{"compound": "Pb6SiO8", "space_group": "F-43m", "method": "LAK", "calculated direct gap E_g,dir [eV]": 2.834}
{"compound": "KCuGaBO4", "space_group": "I-4", "method": "HSE06", "calculated direct gap E_g,dir [eV]": 3.114}
{"compound": "BN", "space_group": "F-43m", "system": "+1.5% shear strain between [110] and [001]", "method": "r²SCAN", "calculated direct gap E_g,dir [eV]": 9.319, "experimental value": "BN (hexagonal layered, P63/mmc): smallest direct gap 6.36 eV (film, 300 K, photocurrent excitation spectroscopy)"}
{"compound": "Ag2Bi2O2SSe", "space_group": "P4mm", "method": "rVV10", "calculated direct gap E_g,dir [eV]": 0.622}
{"compound": "BaAlGaB2O7", "space_group": "R3", "method": "DD-RSH-CAM", "calculated direct gap E_g,dir [eV]": 8.924}
{"compound": "Mo3S5Se", "space_group": "P3m1", "method": "PBEsol+SOC", "calculated direct gap E_g,dir [eV]": 1.110}
{"compound": "ZnHfO3", "space_group": "R-3", "method": "B1WC", "calculated direct gap E_g,dir [eV]": 5.708}
{"compound": "Ag2HgGeTe4", "space_group": "I-4", "system": "+1.5% equibiaxial strain in (001)", "method": "HSE06", "calculated direct gap E_g,dir [eV]": 0.543, "strain energy [meV atom⁻¹]": 1.730, "mean in-plane normal stress in the tension-positive convention [GPa]": 0.583}
{"compound": "TeSe2", "space_group": "R-3m", "system": "+1% uniaxial strain parallel to [1-100]", "method": "optPBE-vdW", "remark": "doubtful: the gap is so narrow that the bands may be crossed or inverted", "calculated direct gap E_g,dir [eV]": 0.079}
{"compound": "ordered Sn0.25Ge0.75S0.5Se0.5", "space_group": "R3m", "system": "at a pressure of 1.5 GPa", "method": "r²SCAN", "calculated direct gap E_g,dir [eV]": 0.388}
{"compound": "BaZnO2", "space_group": "Cmcm", "system": "+2% equibiaxial strain in (010), other strain components zero", "method": "DD-r2SCANH", "calculated direct gap E_g,dir [eV]": 4.732}
{"compound": "RbTlI2O6", "space_group": "Pm", "system": "with the lattice vectors of KRbI2O6", "method": "HSE12s", "calculated direct gap E_g,dir [eV]": 4.099}
{"compound": "Ba2LaTaS6", "space_group": "R-3", "method": "HSE06", "calculated direct gap E_g,dir [eV]": 1.994}
{"compound": "Zr2SSe3", "space_group": "C2/m", "method": "rVV10", "calculated direct gap E_g,dir [eV]": 0.350}
{"compound": "MgGeS2", "space_group": "R-3m", "method": "LDA", "calculated direct gap E_g,dir [eV]": 1.234}
{"compound": "MgZn2O3", "space_group": "I-4m2", "method": "PBEsol+D3", "calculated direct gap E_g,dir [eV]": 1.524, "experimental value": "MgZn2O3 (alloy, P63mc): band gap 3.99 eV (film, optical transmission)"}